Calculated properties

Compound; Symmetry; System; Functional; Remark; Result; experimental value
cubic CaTiO3; -; -; PBE; -; volume 11.8 Å3/atom; CaTiO3 (Pnma): volume 11.18 Å³/atom (diffraction)
Hg4PTe2Br; Pmm2; -; PBE; -; electronic density of states near the Fermi level (within about 0.2 eV) 0.022 states/eV per atom; -
In5GaSe6; -; sheet; PBEsol; -; calculated E_g 1.59 eV; -
HfTaCSi; R3m; -; MACE-MPA-0 (machine-learned potential); -; lowest zone-centre optic mode frequency (negative when imaginary) 96.07 cm^-1; -
BiSb3Te6; Cm; -; LDA; doubtful; electronic density of states near the Fermi level (within about 0.2 eV) 0.057 states/eV per atom; -
AuPd2Sn; Ama2; -; SevenNet-l3i5 (machine-learned potential); -; volume 17.5 Å3/atom; -
ordered InSe0.5S0.5; -; free-standing 2D crystal, +1.2% equibiaxial in-plane strain; MS2; doubtful; CBM depth below vacuum 4.47 eV; -
NaTlO; Pnma; at 8 GPa; r2SCAN; -; "crystallographic density D_x 8.790 g/cm^3; average nearest-neighbor distance ⟨d_NN⟩ 2.349 Å; mean distance between the thallium site and the 3 closest atoms 2.441 Å"; -
Sr2ZrSnO6; I4/m; uniaxial [001] strain of +1.6%, laterally clamped; MACE-MPA-0 (machine-learned potential); -; "strain energy per atom 3.239 meV atom⁻¹; uniaxial stress (+ tensile, − compressive) 4.483 GPa"; -
Cs2RbFeO3; P2_13; -; PBE+U; -; a-axis lattice constant 9.178 Å; -
Zr2CSi; Pmmn; -; PET-MAD-S 1.6 (machine-learned potential); -; enthalpy of formation -0.79 eV/atom; -
TaTe2; P6_3/mmc; -; r2SCAN+rVV10; doubtful: it includes the strain energy of another functional's geometry; relative total energy (C2/m phase taken as zero) 34.59 meV atom⁻¹; -
AgCu2Sn; F-43m; on the lattice of AgCu2Ga; r2SCAN+rVV10; -; "electronic density of states near the Fermi level (within about 0.2 eV) 0.185 states/eV per atom; average v_F 14.01 10⁵ m/s"; -
Li2Cr2TeO6; C2/m; -; PBE+U; -; enthalpy of formation -1.93 eV/atom; -
Ge2Bi2Te5; Cm; +1.6% biaxial strain in the (001) plane, other dimensions held; PBE; -; "average nearest-neighbor distance ⟨d_NN⟩ 2.874 Å; shortest Ge nearest-neighbour distance 2.743 Å; longest center-to-vertex distance in the Ge coordination polyhedron 3.446 Å"; -
ordered K1.5Na0.5SeO3; P-3; -; r2SCAN; -; enthalpy of formation -1.62 eV/atom; -
Nb2W2CN3; Cmmm; -; PET-MAD-S 1.6 (machine-learned potential); without LO-TO splitting; highest optical phonon frequency at Γ 734 cm^-1; -
Ge2SbScSe5; -; free-standing 2D crystal, +1% equibiaxial in-plane strain; HSE06; doubtful; CBM depth below vacuum 4.14 eV; -
ordered CdSe0.5Te0.5; R3m; -; PBE+D3(BJ); -; calculated E_g 0.30 eV; -
zinc-blende Si0.5Ge0.5; -; +0.75% (001) biaxial strain; GW (G₀W₀@PBE); -; calculated E_g 0.92 eV; Si0.5Ge0.5 (alloy, amorphous): optical gap 1.43 eV (film, hydrogenated a-Si,Ge:H, about 50 at.% Ge, magnetron sputtered, Tauc plot)
Ir2B3; C2/m; uniaxial strain ∥ [001]: +1.5%; RPBE; -; electronic density of states near the Fermi level (within about 0.2 eV) 0.312 states/eV per atom; -
Ge3C; P2/m; +2.4% (001) biaxial strain; PBE+rVV10L; -; electronic density of states near the Fermi level (within about 0.2 eV) 0.169 states/eV per atom; -
Cr2Tl; I4/mmm; +3% (001) biaxial strain, out-of-plane dimension fixed; LDA; -; calculated E_g 0.00 eV; -
ordered CuCl0.8Br0.2; I4/mmm; -; GFN1-xTB (tight binding); -; "directionally averaged hole effective mass (harmonic mean) 1.394 mₑ; G_H 24.54 GPa; Hill Young's modulus E_H 66.80 GPa; single-crystal elastic constant C11 112.1 GPa; single-crystal elastic constant C12 73.76 GPa"; -
Sc3InGa2N6; C2/c; -; r2SCAN; doubtful; electron band mass 0.62 mₑ; -
V2MoO8; -; free-standing 2D crystal, uniaxially strained by -0.5% along a shortest lattice vector; PBE; -; electron band mass 0.96 mₑ; -
H2S; P4_2nm; -; rSCAN; doubtful; directionally averaged hole effective mass (harmonic mean) 1.296 mₑ; -
WP2; C2/m; +1.2% uniaxial strain along [001]; r2SCAN; -; volume 14.8 Å3/atom; unstrained WP2 (C2/m): volume 14.60 Å³/atom (diffraction)
Ga2PN; P-4m2; at 4 GPa; MACE-MPA-0 (machine-learned potential); -; lowest zone-centre optic mode frequency (negative when imaginary) 107.0 cm^-1; -
ordered Sn0.3Si0.7; I-4m2; -; PET-OMAD-S (machine-learned potential); -; "G_H 29.39 GPa; Hill Young's modulus E_H 77.24 GPa; single-crystal elastic constant C11 113.0 GPa; single-crystal elastic constant C12 41.19 GPa; single-crystal elastic constant C13 53.87 GPa; single-crystal elastic constant C33 99.82 GPa"; -
Bi5Sb3; R3m; -; PW91; -; bulk modulus 33 GPa; -
ZrTi2S4Se2; P3m1; -; PBE+D3(BJ); doubtful; electronic density of states near the Fermi level (within about 0.2 eV) 0.183 states/eV per atom; -